Simulation summary

compound  symmetry  case  functional  result  experimental value
aluminum arsenate (AlAsO4)  I-4  -  LDA  theoretical band gap 4.4 eV  -
WRuSi2  P-6m2  -  r²SCAN  density of states within about 0.2 eV of the Fermi level 0.420 states/eV per atom; mean Fermi velocity 4.290 10⁵ m/s; Drude plasma energy (mean over directions) 4.336 eV; Drude plasma energy (in the basal plane) 4.939 eV; Drude plasma energy (along c) 2.761 eV; resistivity times mean free path, ρλ (mean over directions) 14.10 10⁻¹⁶ Ω m²  -
Ag2Rh5  I4/mmm  -  GGA-PBEsol  volume 14 Å³/atom  -
delta-AuSn  P63/mmc  -1.2% biaxial strain in the (0001) plane  TASK  density of states within about 0.2 eV of the Fermi level 0.295 states/eV per atom; mean Fermi velocity 12.95 10⁵ m/s  -
wurtzite beryllium oxide  P63mc  -  HSE  theoretical smallest direct gap 9.584 eV  band gap 10.6 eV (wurtzite)
BaLaTe2  R-3m  +1% biaxial strain in the (0001) plane  r²SCAN  density of states within about 0.2 eV of the Fermi level 0.527 states/eV per atom; mean Fermi velocity 5.088 10⁵ m/s; energy relative to the unstrained cell 1.362 meV/atom; mean in-plane stress, positive in tension 0.554 GPa  -
SrPbZn2O2S2  P3m1  -  r2SCAN+rVV10  lattice constant a 3.853 Å; lattice constant c 11.82 Å; density 5.700 g/cm³; mean distance to the nearest neighbour 2.143 Å  -
PbSn3Se4  Cmmm  -  r²SCAN  energy of formation -0.5 eV/atom  -